rhombohedral BiAlO₃, uniaxial strain ε = -2.4% along [0001] | DFT-PBEsol | calculated E_gap 2.77 eV
RbAuSe [Cmcm], +3% biaxial strain in the (001) plane | DFT-PBEsol (remark: without LO-TO splitting) | highest phonon wavenumber at q = 0 (without LO–TO splitting) 236 cm-1
face-centered cubic ruthenium | DFT (LDA) | bulk modulus B 356 GPa; vs lab value: Ru (P63/mmc): bulk modulus 320.8 GPa (298 K, isothermal)
fcc copper | DFT-PBE | electronic density of states near the Fermi level (within about 0.2 eV) 0.304 states/eV per atom | ⟨v_F⟩ 10.91 10⁵ m/s | G_H 50.26 GPa | aggregate Young's modulus Y (VRH) 134.5 GPa | c11 173.0 GPa | c12 120.8 GPa; vs lab value: shear modulus 46 GPa (99.90% pure), Young's modulus 123 GPa (approximate), C11 168.4 GPa (single crystal, 300 K), C12 121.4 GPa (cubic, single crystal, 298 K)
trigonal WMoN₂ [P3m1, no. 156], (0001)-plane biaxial strain: -1.6% | DFT-PBE | cell length a 2.812 Å | unit-cell parameter c 11.61 Å | crystal density 12.85 g/cm³ | average nearest-neighbour interatomic distance 2.152 Å | shortest bond length from N to its first coordination sphere 2.126 Å | maximum distance from N to its first-shell neighbors 2.243 Å
trigonal In₂GaPSb₂ [P3m1, no. 156] | DFT (LDA) | lowest zone-centre optic mode frequency (negative when imaginary) 34.36 cm-1
orthorhombic In₂AlP₂Sb [Imm2, no. 44] | DFT (r2SCAN) (remark: doubtful: it includes the strain energy of another functional's geometry) | ΔH_f -0.34 eV atom⁻¹
hexagonal TaMoS₄ [P6̄m2, no. 187], (0001)-plane biaxial strain: -2.4% | DFT (LDA) | electronic density of states near the Fermi level (within about 0.2 eV) 0.391 states/eV per atom
SnSi3O8 [Pmmm], +1% biaxial strain in the (001) plane | rigid-ion Morse (force field) | mean atomic volume 9.4 Å³ per atom
tetragonal RuCoNi [I4mm, no. 107] | DFT-PBEsol | electronic density of states near the Fermi level (within about 0.2 eV) 1.437 states/eV per atom | ⟨v_F⟩ 2.953 10⁵ m/s | spin polarisation near the Fermi level -4.01 %
orthorhombic Ti₄VCN₄ [Immm, no. 71], (001)-plane biaxial strain: -0.8% | DFT (r2SCAN) | mean atomic volume 9.3 Å³ per atom
rhombohedral NaAsSeTe [R3m, no. 160] | DFT-PBEsol | mean atomic volume 25.2 Å³ per atom